Simulation summary

calcite-type CO₃Zn, external pressure of 4.5 GPa; GGA-PBEsol; lowest zone-centre optic mode frequency (negative when imaginary): 147.4 cm-1; average lattice thermal conductivity at 300 K: 7.075 W/m-K; κL perpendicular to c at 300 K: 6.893 W/m-K; lattice thermal conductivity parallel to c (300 K): 7.440 W/m-K; mean phonon thermal conductivity κph at 300 K, excluding phonon-isotope scattering: 7.204 W/m-K; vs experiment: CO3Zn (R-3c): thermal conductivity 3.47 W/(m K) (polycrystal, 308 K, Birch-type apparatus on machined disks); CO3Zn (smithsonite, R-3c) at ambient pressure: thermal conductivity 2.56 W/(m K) (298 K)
MgS₄TeZn₄ [P1, triclinic]; r²SCAN; volume per atom: 21.8 Å³ per atom
LaMn₂Si₂ [I4/mmm, tetragonal]; vdW-DF-cx; density of electronic states g(E) within roughly 0.2 eV on either side of the Fermi level: 0.614 states/eV per atom; spin polarisation in the vicinity of the Fermi level: -7.59 %; largest atomic spin magnetic moment: 1.783 Bohr magnetons; vs experiment: ordered moment 2.74 μB (for Mn, 4.2 K, neutron powder diffraction)
SSeSn [P2₁/m, monoclinic]; evGW@r²SCAN; theoretical minimum vertical band gap: 2.070 eV
BiTeI [C2/m]; r²SCAN+D4 (remark: doubtful: it includes the strain energy of another functional's geometry); formation energy from the elements: -0.49 eV/atom; vs experiment: BiTeI (P3m1): formation enthalpy -82.58 kJ/mol (298 K, EMF data of Aliev and Babanly 2008)
YLuV2Se8 [I-4], +0.75% biaxial strain in the (001) plane; GGA-PBEsol; volume per atom: 24.0 Å³ per atom
Nb₃Sn₂W [Amm2, orthorhombic]; GGA-PBEsol; density of electronic states g(E) within roughly 0.2 eV on either side of the Fermi level: 0.534 states/eV per atom; Hill shear modulus: 86.98 GPa; Young's modulus (Voigt–Reuss–Hill average): 224.5 GPa; Poisson's ratio (Hill): 0.290; speed of sound (longitudinal, polycrystalline): 5.263 km s⁻¹; shear sound speed (polycrystalline): 2.861 km s⁻¹
GeSe₂ [I4/mcm, tetragonal], with the lattice vectors of PbSe₂; GGA-PBEsol (remark: doubtful: differences from other cells or methods may come from unequal k-meshes, smearings or other settings); lowest zone-centre optic mode frequency (negative when imaginary): -124.4 cm-1
BeZnSe2 [Pna21]; r²SCAN; volume per atom: 19.8 Å³ per atom
P₂Se₅ [Fdd2, orthorhombic]; PET-OMat-S+D3(BJ) (machine-learned potential); formation energy from the elements: 0.07 eV/atom
AlCdPSe [R3m, rhombohedral]; GGA-PBEsol (remark: without LO-TO splitting); top zone-centre optical mode: 406 cm-1
ORb [Immm, orthorhombic]; GGA-PBEsol (remark: without LO-TO splitting); top zone-centre optical mode: 842 cm-1; vs experiment: highest zone-centre phonon 782 cm⁻¹ (powder, Raman)
GeO₈SiSn₂ [I4̄m2, tetragonal]; GGA-PBEsol; formation energy from the elements: -1.87 eV/atom
PRh [Pnma, orthorhombic]; PBEsol+DMFT; largest long-lived d-shell local moment in the paramagnetic state: 0.056 Bohr magnetons; maximum short-time (τ = 0) d-shell moment: 1.196 Bohr magnetons; quasiparticle mass renormalization: 1.072
AlV₄Zn₅ [P1, triclinic]; r²SCAN; Debye temperature from elastic constants: 329.7 K
ordered Ga₀.₇₅Al₀.₂₅N [R3m, rhombohedral], -1.6% [112̄0] uniaxial strain; PET-OMat-S (machine-learned potential); lowest zone-centre optic mode frequency (negative when imaginary): 104.0 cm-1
Ba2CaSrNb2O9 [P-3m1]; r²SCAN (remark: doubtful: the cell and its end members may not have kept one structure); Ba₃SrNb₂O₉–Ca₃SrNb₂O₉ mixing energy (P3̄m1 endmembers as reference): 22.39 meV/atom
Ca₂F₂Se [I4/mmm, tetragonal]; r²SCAN; volume per atom: 17.5 Å³ per atom
moganite (SiO2) [C2/c], +1.5% biaxial strain in the (010) plane, other dimensions held; HSE; theoretical minimum vertical band gap: 7.851 eV; vs experiment: unstrained SiO2 (P42/mnm): optical gap 8.75 eV (single crystal, 290 K, optical absorption threshold)
RhTi₃ [Pm3̄m, cubic]; r²SCAN (remark: doubtful); lowest zone-centre optic mode frequency (negative when imaginary): 43.04 cm-1
Ce₂N₂Se [P3̄m1, trigonal], -3% biaxial strain parallel to (0001), zero out-of-plane strain; HSE; lowest zone-centre optic mode frequency (negative when imaginary): 126.8 cm-1
BNTi₂ [Cmcm, orthorhombic], shear strain of +0.75% between the [100] and [010] directions; GGA-PBEsol; density of electronic states g(E) within roughly 0.2 eV on either side of the Fermi level: 0.359 states/eV per atom; strain energy: 0.235 meV/atom; σ_shear: 1.051 GPa
NiGaAs [F-43m]; RPA@r²SCAN; formation energy from the elements: -0.28 eV/atom
AlInN₄Sc₂ [Pm, monoclinic], -2% [010] uniaxial strain; r²SCAN; lowest zone-centre optic mode frequency (negative when imaginary): 114.1 cm-1; one-third of the trace of the high-frequency dielectric tensor: 5.858; polarization-averaged long-wavelength refractive index: 2.420